| formula | symmetry | case | method | result | lab value |
|---|---|---|---|---|---|
| tetragonal YNi4Al8 | I4/mmm | - | GGA-PBE | lattice constant a 8.589 Å; lattice constant c 5.091 Å | - |
| monoclinic Sn4S2SeTe | C2/m | - | r²SCAN | lattice constant a 14.09 Å; lattice constant b 4.249 Å; lattice constant c 7.324 Å; density 5.725 g/cm³; mean distance to the nearest neighbour 2.922 Å; β of the conventional cell 99.59 ° | - |
| trigonal In4Ga2NSb5 | P3m1 | - | GGA-PBEsol | lattice constant a 4.336 Å; lattice constant c 21.52 Å; density 5.789 g/cm³; mean distance to the nearest neighbour 2.566 Å | - |
| monoclinic VNbO4 | P2_1 | +1% uniaxial strain along [100] | GGA-PBEsol | lattice constant a 5.582 Å; lattice constant b 4.670 Å; lattice constant c 5.558 Å; density 5.311 g/cm³; mean distance to the nearest neighbour 1.978 Å; shortest distance from Nb to its first shell of neighbours 1.983 Å | - |
| orthorhombic ZrTi2VSi4 | Pmmm | - | GGA-PBE | lattice constant a 3.623 Å; lattice constant b 4.377 Å; lattice constant c 7.609 Å; density 4.820 g/cm³; mean distance to the nearest neighbour 2.590 Å | - |
| monoclinic TaWCSi | C2/m | - | GGA-PBEsol | lattice constant a 11.13 Å; lattice constant b 3.087 Å; lattice constant c 6.299 Å; density 13.06 g/cm³; mean distance to the nearest neighbour 2.255 Å; β of the conventional cell 108.0 ° | - |
| orthorhombic Ta3VW2N6 | Pmm2 | +3% biaxial strain in the (001) plane | r²SCAN | lattice constant a 2.990 Å; lattice constant b 8.762 Å; lattice constant c 4.917 Å; density 13.48 g/cm³; mean distance to the nearest neighbour 2.191 Å; shortest distance from N to its first shell of neighbours 2.184 Å | - |
| monoclinic TaNbO2S2 | Cm | +0.8% biaxial strain in the (100) plane | PBE+D3(BJ) | lattice constant a 11.30 Å; lattice constant b 3.191 Å; lattice constant c 5.338 Å; density 6.381 g/cm³; mean distance to the nearest neighbour 2.192 Å; shortest distance from Ta to its first shell of neighbours 2.035 Å | - |
| Co2Ge | P63/mmc | at 16 GPa | GGA-PBEsol | lattice constant a 3.873 Å; lattice constant c 4.811 Å; density 10.12 g/cm³; mean distance to the nearest neighbour 2.292 Å; mean distance from the Ge site to its 11 nearest neighbours 2.432 Å | Co2Ge (P63/mmc) at ambient pressure: a = 3.914, c = 5.004 Å (X-ray diffraction); Co2Ge (hexagonal, P63/mmc) at ambient pressure: density 8.91 g/cm³ |
| trigonal In3GaSe2S2 | P3m1 | -2.4% biaxial strain in the (0001) plane | PBE+D3(BJ) | lattice constant a 3.786 Å; lattice constant c 16.49 Å; density 5.161 g/cm³; mean distance to the nearest neighbour 2.529 Å; shortest distance from In to its first shell of neighbours 2.513 Å; longest distance from In to its first shell of neighbours 2.775 Å | - |
| hexagonal TaNb2Ni9 | P6_3mc | - | GGA-PBE | lattice constant a 4.716 Å; lattice constant c 15.52 Å | - |
| orthorhombic PdNi3 | Cmmm | -2.4% biaxial strain in the (100) plane | GGA-PBEsol | lattice constant a 5.185 Å; lattice constant b 6.928 Å; lattice constant c 2.511 Å; density 10.40 g/cm³; mean distance to the nearest neighbour 2.501 Å; shortest distance from Pd to its first shell of neighbours 2.501 Å | - |